crystal  space group  case  theory  remark  result  expt.
SrMg2Bi2  P-3m1  -  revPBE  -  calculated band gap 0.6 eV  -
cuprite cuprous oxide  -  at a pressure of 16 GPa  TPSS  -  calculated direct band gap 0.767 eV  Cu2O (Pn-3m) at ambient pressure: band gap 2.1 eV (direct)
β-sodium azide  -  initial space group R3m  HSEsol  -  calculated direct band gap 5.748 eV  -
ZnTe  F-43m  -  LDA  -  calculated band gap 1.3 eV  band gap 2.26 eV
antifluorite lithium sulfide  -  -  PBEsol  -  cell volume per atom 15 Å³ per atom  volume 15.62 Å³/atom (diffraction)
cubic niobium carbide  -  -  PET-OMAD-S (machine-learned potential)  -  polycrystalline longitudinal sound velocity 7.492 km/s; transverse acoustic velocity v_T in polycrystalline form 4.118 km/s; elastic-constant Debye temperature T_D 613.9 K  Debye temperature 761 K (NaCl type, calorimetric)
AgPt  P-3m1  -  PBE  doubtful  electronic DOS in a window of about ±0.2 eV centered on the Fermi energy 0.633 states/eV per atom; mean carrier speed at the Fermi energy 5.719 10⁵ m/s  -
CdI2-type palladium ditelluride  -  +1.2% equibiaxial strain in (0001)  PBEsol  -  cell parameter a 4.088 Å; unit cell dimension c 5.002 Å; mass density 8.293 g/cm3; mean NN distance 2.708 Å; shortest Te–X distance (X in the first shell) 2.708 Å; largest Te–ligand distance in the first coordination shell 2.708 Å  unstrained PdTe2 (Cd(OH)2 (C6) type, P-3m1): density 8.3 g/cm³ (single crystal, X-ray density); unstrained PdTe2 (Cd(OH)2 type, P-3m1): a = 4.037, c = 5.126 Å (293 K, X-ray powder diffraction)